At the r2SCAN level, Ca$_4$LiB$_3$N$_6$ [Im$\bar{3}$m, #229] shows a volume of 12.7 A^3/atom. Experimentally, it has a volume of 12.86 Å³/atom (diffraction).
According to PBEsol, AuHf [P4/nmm, #129] has a volume of 18.8 A^3/atom.
At the r2SCAN level, ZnOsSc$_2$ [P4/mmm, #123] shows a volume of 17.6 A^3/atom.
At the vdW-DF3-opt2 level, Bi$_2$GeTe$_4$ [R$\bar{3}$m, #166] shows a volume of 32.3 A^3/atom. In the lab, Bi2GeTe4 (R-3m) shows a volume of 29.61 Å³/atom (diffraction).
According to r2SCAN, BiMg2InN4 [Pmn21] has a volume of 14.6 A^3/atom.
According to r2SCAN, InSbSe [Pm, #6] has a volume of 35.0 A^3/atom.
At the r2SCAN level, Al$_3$Cu$_2$Li$_3$ [R3m, #160] shows a volume of 13.3 A^3/atom.
According to r2SCAN+rVV10, HfAg$_4$Te$_4$ [I$\bar{4}$2m, #121] has a volume of 29.6 A^3/atom.
According to r2SCAN, ZrYO$_3$ [C2, #5] has a volume of 13.8 A^3/atom.
At the r2SCAN+U level, TaMn$_2$Se$_6$ [C2/m, #12] shows a volume of 23.2 A^3/atom.
At the r2SCAN0 level, perovskite SnBaO$_3$ shows a volume of 13.8 A^3/atom. Measurements on it find a volume of 13.87 Å³/atom (diffraction).
At the r2SCAN level, Fe$_2$CrAs$_6$ [P2/m, #10] shows a volume of 16.0 A^3/atom.
At the r2SCAN level, VTcAl [P-3m1] shows a volume of 13.9 A^3/atom.
At the r2SCAN level, antiperovskite Ca3BiN [Pm-3m] shows a volume of 23.3 A^3/atom. In the lab, it shows a volume of 23.36 Å³/atom (diffraction).
At the vdW-DF-cx level, SbTe$_2$ [P$\bar{3}$m1, #164] shows a volume of 31.1 A^3/atom.
According to r2SCAN, ZnSbO3 [R3] has a volume of 11.9 A^3/atom.
According to r2SCAN+U, CdMnSnO4 [P4122] has a volume of 13.3 A^3/atom.
At the r2SCAN level, MgCu$_2$SiTe$_4$ [I$\bar{4}$2m, #121] shows a volume of 27.8 A^3/atom.
At the r2SCAN level, Pb$_3$ZnLa$_5$ [P6$_3$/mcm, #193] shows a volume of 32.4 A^3/atom.
At the r2SCAN+rVV10 level, SbPO4 [P21/m] shows a volume of 13.4 A^3/atom.
At the r2SCAN+rVV10 level, AuPb3 [I-42m] shows a volume of 26.9 A^3/atom. As measured, it has a volume of 26.27 Å³/atom (diffraction).
According to PBEsol, Bi$_2$Pt$_3$Se$_2$ [I2$_1$3, #199] has a volume of 22.1 A^3/atom.
According to r2SCAN, Hf2Zn [I4/mmm] has a volume of 19.4 A^3/atom.
At the r2SCAN level, Zn$_2$Au$_3$Ba [Cmcm, #63] shows a volume of 21.7 A^3/atom.